Crystal & Symmetry & Case & Theory & Result & measured \\
\hline
Cd$_4$Mg$_3$S$_2$Se$_5$ & No. 160 & - & DFT-PBEsol & volume 21 Å³ per atom & - \\
MoAu2 & Immm & on the lattice of MoPd2 & DFT-HSE06 & density of states within about 0.2 eV of the Fermi level 0.800 states/eV per atom; mean Fermi velocity 3.867 10⁵ m/s & - \\
HfRh & P4/mmm & - & DFT-PBEsol & volume 17 Å³ per atom & HfRh (Pm-3m): volume 16.80 Å³/atom (diffraction) \\
Ba2SrZr2TiO9 & P-3m1 & - & DFT-r2SCAN & calculated smallest direct gap 3.262 eV & - \\